{"formula": "LaMnCuGe2", "sg": "P4/nmm, #129", "xc": "r2SCAN", "maximum atomic magnetic moment μ_max [Bohr magnetons]": 3.75, "μ0M [T]": 0.00, "absolute spin polarisation at the Fermi level [%]": 0.0, "min(E_non-FM) − EFM [meV per magnetic atom]": -82}
{"formula": "Ba2FeIO6", "sg": "Fm-3m, #225", "xc": "r2SCAN", "remark": "the magnetic order is undecided", "maximum atomic magnetic moment μ_max [Bohr magnetons]": 3.77, "μ0M [T]": 0.00}
{"formula": "Be4PN2", "sg": "Fd-3m, #227", "xc": "r2SCAN", "remark": "the magnetic order is undecided", "maximum atomic magnetic moment μ_max [Bohr magnetons]": 0.10, "μ0M [T]": 0.07, "absolute spin polarisation at the Fermi level [%]": 38}
{"formula": "Ti3Cu", "sg": "P4/mmm, #123", "xc": "r2SCAN", "maximum atomic magnetic moment μ_max [Bohr magnetons]": 1.16, "μ0M [T]": 0.75, "absolute spin polarisation at the Fermi level [%]": 18, "min(E_non-FM) − EFM [meV per magnetic atom]": 35}
{"formula": "CaEr2Hg6", "sg": "P6/mmm, #191", "xc": "r2SCAN", "remark": "4f moments left out; the magnetic order is undecided", "maximum atomic magnetic moment μ_max [Bohr magnetons]": 0.09, "μ0M [T]": 0.02, "absolute spin polarisation at the Fermi level [%]": 18, "min(E_non-FM) − EFM [meV per magnetic atom]": 2}
{"formula": "BaSmCu2O5", "sg": "P4/mmm, #123", "xc": "r2SCAN", "remark": "4f moments left out", "maximum atomic magnetic moment μ_max [Bohr magnetons]": 0.63, "μ0M [T]": 0.00, "absolute spin polarisation at the Fermi level [%]": 0.0, "min(E_non-FM) − EFM [meV per magnetic atom]": -70}
{"formula": "pyrochlore Mn2In2O7", "xc": "r²SCAN+U", "maximum atomic magnetic moment μ_max [Bohr magnetons]": 2.68, "μ0M [T]": 0.61}
{"formula": "Lu3Y2In3", "sg": "Cmcm, #63", "xc": "r2SCAN", "maximum atomic magnetic moment μ_max [Bohr magnetons]": 0.09, "μ0M [T]": 0.04, "absolute spin polarisation at the Fermi level [%]": 37, "min(E_non-FM) − EFM [meV per magnetic atom]": 6.4}
{"formula": "YRu3Si2", "sg": "P6/mmm, #191", "xc": "r2SCAN", "remark": "the magnetic order is undecided", "maximum atomic magnetic moment μ_max [Bohr magnetons]": 0.37, "absolute spin polarisation at the Fermi level [%]": 13}
{"formula": "strontium cobaltate (SrCoO3)", "sg": "I4/mmm, #139", "xc": "r2SCAN", "maximum atomic magnetic moment μ_max [Bohr magnetons]": 2.20, "μ0M [T]": 0.63, "absolute spin polarisation at the Fermi level [%]": 3, "lab value": "SrCoO3 (Pm-3m): net moment = 0.5 μB/atom (on a bulk sample); SrCoO3 (cubic perovskite, Pm-3m): ordered moment = 2.1 μB (polycrystal, for Co, electrochemical synthesis)"}
{"formula": "Fe3Rh2Ge", "sg": "P-3m1, #164", "xc": "r²SCAN+rVV10", "maximum atomic magnetic moment μ_max [Bohr magnetons]": 3.21, "μ0M [T]": 1.51, "absolute spin polarisation at the Fermi level [%]": 12, "min(E_non-FM) − EFM [meV per magnetic atom]": 48}
{"formula": "Ba2CoTeO6", "sg": "Fm-3m, #225", "xc": "r²SCAN+U", "maximum atomic magnetic moment μ_max [Bohr magnetons]": 2.63, "μ0M [T]": 0.00, "min(E_non-FM) − EFM [meV per magnetic atom]": -20}
{"formula": "Cu2MnSn", "sg": "Fm-3m, #225", "xc": "r2SCAN", "maximum atomic magnetic moment μ_max [Bohr magnetons]": 3.98, "μ0M [T]": 0.81, "absolute spin polarisation at the Fermi level [%]": 21, "min(E_non-FM) − EFM [meV per magnetic atom]": 110, "lab value": "ordered moment = 4.1 μB (Heusler, for Mn), saturation moment per atom = 1.028 μB (saturation magnetisation)"}
{"formula": "Fe3Sn2Ge", "sg": "P6/mmm", "xc": "r2SCAN", "maximum atomic magnetic moment μ_max [Bohr magnetons]": 2.58, "μ0M [T]": 0.80, "absolute spin polarisation at the Fermi level [%]": 15, "min(E_non-FM) − EFM [meV per magnetic atom]": 23}
{"formula": "TiNbRhH2", "sg": "P4/nmm", "xc": "r2SCAN", "remark": "the magnetic order is undecided", "maximum atomic magnetic moment μ_max [Bohr magnetons]": 0.18, "μ0M [T]": 0.00, "absolute spin polarisation at the Fermi level [%]": 0.0, "min(E_non-FM) − EFM [meV per magnetic atom]": 0.0}
{"formula": "Zr3PbH", "sg": "Pm-3m, #221", "xc": "r2SCAN", "maximum atomic magnetic moment μ_max [Bohr magnetons]": 0.09, "μ0M [T]": 0.10, "absolute spin polarisation at the Fermi level [%]": 33, "min(E_non-FM) − EFM [meV per magnetic atom]": 2.9}
{"formula": "La3Al2Ge2", "sg": "Immm, #71", "xc": "r2SCAN", "maximum atomic magnetic moment μ_max [Bohr magnetons]": 0.20, "μ0M [T]": 0.00, "absolute spin polarisation at the Fermi level [%]": 0.0, "min(E_non-FM) − EFM [meV per magnetic atom]": -5}
{"formula": "UIrGa5", "sg": "P4/mmm", "xc": "PBEsol", "maximum atomic magnetic moment μ_max [Bohr magnetons]": 1.63, "μ0M [T]": 0.00, "absolute spin polarisation at the Fermi level [%]": 0.0, "min(E_non-FM) − EFM [meV per magnetic atom]": -75}
{"formula": "ScCo2Sn", "sg": "Fm-3m, #225", "xc": "r2SCAN", "maximum atomic magnetic moment μ_max [Bohr magnetons]": 1.31, "μ0M [T]": 0.00, "absolute spin polarisation at the Fermi level [%]": 0.0, "min(E_non-FM) − EFM [meV per magnetic atom]": -57, "lab value": "ordered moment = 0.55 μB (for Co, magnetization at 5 K), saturation moment per atom = 0.255 μB (at 4.2 or 5 K)"}
{"formula": "CaY5As4", "sg": "P-3m1, #164", "xc": "r2SCAN", "maximum atomic magnetic moment μ_max [Bohr magnetons]": 0.09, "μ0M [T]": 0.00, "absolute spin polarisation at the Fermi level [%]": 0.0}
{"formula": "Mn2FeNi2", "sg": "I4/mmm, #139", "xc": "r2SCAN", "maximum atomic magnetic moment μ_max [Bohr magnetons]": 3.61, "μ0M [T]": 0.00, "absolute spin polarisation at the Fermi level [%]": 0.0, "min(E_non-FM) − EFM [meV per magnetic atom]": -72}
{"formula": "CoSCl6", "sg": "R-3, #148", "xc": "r2SCAN", "maximum atomic magnetic moment μ_max [Bohr magnetons]": 2.53, "μ0M [T]": 0.00, "min(E_non-FM) − EFM [meV per magnetic atom]": -5}
{"formula": "ThTc2", "sg": "Fd-3m, #227", "xc": "r2SCAN", "maximum atomic magnetic moment μ_max [Bohr magnetons]": 0.53, "μ0M [T]": 0.23, "absolute spin polarisation at the Fermi level [%]": 25, "min(E_non-FM) − EFM [meV per magnetic atom]": 20}
{"formula": "Zr3PSBr3", "sg": "P3m1, #156", "xc": "r²SCAN+rVV10", "remark": "the magnetic order is undecided", "maximum atomic magnetic moment μ_max [Bohr magnetons]": 0.48, "μ0M [T]": 0.06, "absolute spin polarisation at the Fermi level [%]": 18, "min(E_non-FM) − EFM [meV per magnetic atom]": 0.0}
{"formula": "A15 triniobium germanide", "xc": "r2SCAN", "remark": "the magnetic order is undecided", "maximum atomic magnetic moment μ_max [Bohr magnetons]": 0.10, "μ0M [T]": 0.09, "absolute spin polarisation at the Fermi level [%]": 11, "min(E_non-FM) − EFM [meV per magnetic atom]": 2}
{"formula": "chalcopyrite AgFeSe2", "xc": "HSE06", "maximum atomic magnetic moment μ_max [Bohr magnetons]": 3.73, "μ0M [T]": 0.00, "min(E_non-FM) − EFM [meV per magnetic atom]": -334}
{"formula": "FeGaO2(OH)2", "sg": "Pm, #6", "xc": "r²SCAN+rVV10", "maximum atomic magnetic moment μ_max [Bohr magnetons]": 3.83, "μ0M [T]": 0.00, "min(E_non-FM) − EFM [meV per magnetic atom]": -56.8}
{"formula": "LiMgTcSi", "sg": "P4/nmm", "xc": "r2SCAN", "remark": "the magnetic order is undecided", "maximum atomic magnetic moment μ_max [Bohr magnetons]": 0.46, "μ0M [T]": 0.00, "absolute spin polarisation at the Fermi level [%]": 0.0, "min(E_non-FM) − EFM [meV per magnetic atom]": -4.6}
{"formula": "OsO2F", "sg": "Imma, #74", "xc": "r²SCAN+rVV10", "remark": "the magnetic order is undecided", "maximum atomic magnetic moment μ_max [Bohr magnetons]": 0.08, "μ0M [T]": 0.05, "absolute spin polarisation at the Fermi level [%]": 16, "min(E_non-FM) − EFM [meV per magnetic atom]": 0.0}
{"formula": "NbAs2S2", "sg": "P3m1, #156", "xc": "r²SCAN+D3", "maximum atomic magnetic moment μ_max [Bohr magnetons]": 0.22, "μ0M [T]": 0.05, "absolute spin polarisation at the Fermi level [%]": 55, "min(E_non-FM) − EFM [meV per magnetic atom]": 1}
{"formula": "Ti3PdO", "sg": "Pm-3m, #221", "xc": "r2SCAN", "maximum atomic magnetic moment μ_max [Bohr magnetons]": 0.23, "μ0M [T]": 0.18, "absolute spin polarisation at the Fermi level [%]": 50, "min(E_non-FM) − EFM [meV per magnetic atom]": 11}
{"formula": "Rb2AgCeCl6", "sg": "Fm-3m", "xc": "r²SCAN+rVV10", "remark": "the magnetic order is undecided", "maximum atomic magnetic moment μ_max [Bohr magnetons]": 0.98, "μ0M [T]": 0.04, "min(E_non-FM) − EFM [meV per magnetic atom]": 0.0}